{"compound": "rock-salt tin telluride", "space_group": "Fm-3m, No. 225", "system": "+2% biaxial strain in the (110) plane, other dimensions held", "method": "PBE+SOC", "ΔE vs. the undeformed cell [meV/atom]": 7.475, "direction-averaged in-plane stress σip (positive for tension) [GPa]": 1.674}
{"compound": "zirconium nitride bromide (ZrNBr)", "system": "nanosheet", "method": "optB88-vdW", "EA [eV]": 4.76}
{"compound": "NbWS4", "system": "nanosheet", "method": "GGA-PBE", "electronic DOS in a window of about ±0.2 eV centered on the Fermi energy [states/eV per atom]": 0.448}
{"compound": "AlB2-type MgB2", "space_group": "P6/mmm", "method": "r²SCAN", "volume per atom [Å^3/atom]": 9.5, "lab value": "volume 9.68 Å³/atom (diffraction)"}